compound & space group & system & experiment & functional & remark & top zone-centre optical mode [cm-1] \\
\hline
GaAl$_{3}$N$_{2}$Sb$_{2}$ & P3m1 & - & - & DFT (PBEsol) & doubtful: it relaxed to a cell whose proportions differ from the given one's by over 8%; without LO-TO splitting & 682 \\
YAlOSe$_{2}$ & P4/nmm & - & - & DFT (PBEsol) & without LO-TO splitting & 529 \\
ZrGeO$_{4}$ & C2/m & - & ZrGeO4 (I41/a): highest zone-centre phonon = 802 cm⁻¹ (powder, Raman spectroscopy) & DFT (PBEsol) & without LO-TO splitting & 898 \\
ScBiS$_{3}$ & R3c & under uniaxial strain of -1.6% in the [1$\bar{1}$00] direction & - & r2SCAN meta-GGA & without LO-TO splitting & 343 \\
SrSiP & P4/nmm & - & - & MACE-MPA-0 (machine-learned potential) & without LO-TO splitting & 489 \\
Ni$_{6}$Ga$_{4}$AlTl & I4/mmm & - & - & r2SCAN meta-GGA & without LO-TO splitting & 249 \\
YNiB2 & Amm2 & on the lattice of YNiC2 & - & HSE06 hybrid DFT & without LO-TO splitting & 1159 \\
WRu2Zn & P4/mmm & - & - & DFT (PBEsol) & without LO-TO splitting & 221 \\
SrTiPt2Ga & I-4m2 & - & - & PET-MAD-S 1.6 (machine-learned potential) & without LO-TO splitting & 253 \\
GaIn4N5 & I4/m & - & - & DFT (PBEsol) & without LO-TO splitting & 528 \\
Mg$_{3}$ZnS$_{4}$ & I$\bar{4}$2m & constrained to the Mg$_{3}$ZnSe$_{4}$ lattice & - & r2SCAN meta-GGA & without LO-TO splitting & 285 \\
GaMoO4F & P4/nmm & - & - & DFT (PBEsol) & without LO-TO splitting & 980 \\
Rb$_{3}$PSe$_{4}$ & I$\bar{4}$3m & - & - & BEEF-vdW & without LO-TO splitting & 381 \\
Ca$_{2}$MgN$_{2}$ & C2/m & under biaxial strain of +1% in the (001) plane, other dimensions fixed & - & r2SCAN meta-GGA & without LO-TO splitting & 564 \\
ZnTe & P6$_{4}$22 & +1.2% biaxial strain parallel to (11$\bar{2}$0) & unstrained ZnTe (zinc blende, F-43m): highest zone-centre phonon = 177 cm⁻¹ (single crystal, 300 K, off-resonance Raman) & DFT (PBEsol) & without LO-TO splitting & 195 \\
AuGaSSe & I2$_{1}$2$_{1}$2$_{1}$ & - & - & r2SCAN meta-GGA & without LO-TO splitting & 340 \\